We ran DFT-LDA on MgTiB4 (P6/mmm) and found that its near-Fermi-level density of states (DOS, window half-width ≈ 0.4 eV) is 0.160 states/eV per atom.

When NbW2MoSi8 (Cmmm) is calculated with DFT (r2SCAN), the near-Fermi-level density of states (DOS, window half-width ≈ 0.4 eV) is 0.222 states/eV per atom.

We ran RPBE on GdFeO3-type YTiO3 and found that its near-Fermi-level density of states (DOS, window half-width ≈ 0.4 eV) is 0.370 states/eV per atom, its near-E_F spin polarization is 84.40 % and its largest local magnetic moment (spin contribution) is 0.842 μB. As measured, YTiO3 (Pnma) has an ordered moment of 0.753 μB (for Ti, 2 K, neutron powder diffraction).

When a neutral tantalum vacancy (V(Ta)) in TaMo2CrN4 (P-6m2) (32-atom cell) is calculated with DFT (PBE) (remark: doubtful: the average over energy may be far from the value at the Fermi level itself, and can even change the other way), the near-Fermi-level density of states (DOS, window half-width ≈ 0.4 eV) is 0.545 states/eV per atom.

When a sodium-on-zirconium substitution (Na(Zr)) in ZrTiC2 (R-3m) (1 in 7) is calculated with DFT (PBE), the near-Fermi-level density of states (DOS, window half-width ≈ 0.4 eV) is 0.288 states/eV per atom.

We ran DFT-LDA on CoPt2NiSi4 (Pm) and found that its near-Fermi-level density of states (DOS, window half-width ≈ 0.4 eV) is 0.267 states/eV per atom.

When Hf substituting for V in Sc2VN3 (P-3m1) (1 in 4) is calculated with DFT-LDA, the near-Fermi-level density of states (DOS, window half-width ≈ 0.4 eV) is 0.335 states/eV per atom.

When a neutral antimony vacancy (V(Sb)) (8-fold site) in CaSb2 (P2_1/m) (24-atom cell) is calculated with DFT (PBEsol), the near-Fermi-level density of states (DOS, window half-width ≈ 0.4 eV) is 0.305 states/eV per atom.